Simulation summary

Crystal	Space group	Case	Method	Remark	Highest-frequency Γ mode without LO–TO splitting [1/cm]	measured
Ga2Ge2O7	C2/m, No. 12	-	r²SCAN+D3(BJ)	without LO-TO splitting	1097	-
PtSBr2	P21/m, No. 11	-	r²SCAN+rVV10	without LO-TO splitting	395	-
ilmenite-type lithium niobate	R-3, No. 148	(11-20) biaxial strain, ε = -1%	CHGNet 0.3.0 (machine-learned potential)	without LO-TO splitting	703	unstrained LiNbO3 (R-3): highest zone-centre phonon = 738 cm⁻¹ (powder, Raman scattering)
IrLiTe2	P-3m1, No. 164	-	BEEF-vdW	doubtful: the differences between the cells may be largely numerical noise or rounding; without LO-TO splitting	304	-
In4P2AsSb	P3m1, No. 156	-	GFN1-xTB (tight binding)	without LO-TO splitting	335	-
CaMgBa2Se4	P2/m, No. 10	-	r²SCAN	without LO-TO splitting	221	-
SnCdCu2Te4	I-42m, No. 121	[100] axis strained uniaxially by +2.25%	GGA-PBEsol	without LO-TO splitting	183	unstrained SnCdCu2Te4 (I-42m): highest zone-centre phonon = 196 cm⁻¹ (powder, Raman)
NbSn2	I4/mcm	-	vdW-DF2	without LO-TO splitting	187	-